First-principles data

1. hexagonal InAs [P63mc, hexagonal], in the unit cell of InSb: DFT-PBEsol (remark: without LO-TO splitting) top zone-centre optical mode 159 1/cm; vs measured: unstrained InAs (F-43m): highest zone-centre phonon 217 cm⁻¹ (at room temperature, by Raman scattering)
2. monoclinic Pb3Sn2HgSe6 [C2/m, monoclinic]: DFT-r2SCAN (remark: without LO-TO splitting) top zone-centre optical mode 152 1/cm
3. rhombohedral PbZnTe2 [R3m, rhombohedral], under biaxial strain of +1% in the (0001) plane: HSE06+D3 (remark: without LO-TO splitting) top zone-centre optical mode 208 1/cm
4. Pt2Al3 [P-3m1], -1.2% uniaxial strain along [0001]: PET-OMat-S (machine-learned potential) (remark: without LO-TO splitting) top zone-centre optical mode 355 1/cm
5. Pt5Ag [Cmmm]: EAM (force field) (remark: without LO-TO splitting) top zone-centre optical mode 183 1/cm
6. tetragonal MnCu14Ge [P4/mmm, tetragonal]: DFT-PBEsol (remark: without LO-TO splitting) top zone-centre optical mode 265 1/cm
7. tetragonal Hf2VGe2 [P4/mbm, tetragonal]: DFT-PBEsol (remark: without LO-TO splitting) top zone-centre optical mode 291 1/cm
8. rhombohedral CoPd2Ni4 [R3m, rhombohedral]: MACE-MPA-0 (machine-learned potential) (remark: without LO-TO splitting) top zone-centre optical mode 267 1/cm